First-principles data

- TiO2 (space group P6222), +1% biaxial strain in the (10-10) plane: optB88-vdW theoretical band gap 3.30 eV; vs experiment: unstrained TiO2 (anatase, I41/amd): band gap = 3.23 eV
- tetragonal RbO4I (space group I4_1/a): DFT-PBE (remark: without LO-TO splitting) highest zone-center phonon 810 cm⁻¹; vs experiment: highest zone-centre phonon = 853.3 cm⁻¹ (powder, 293 K, Raman)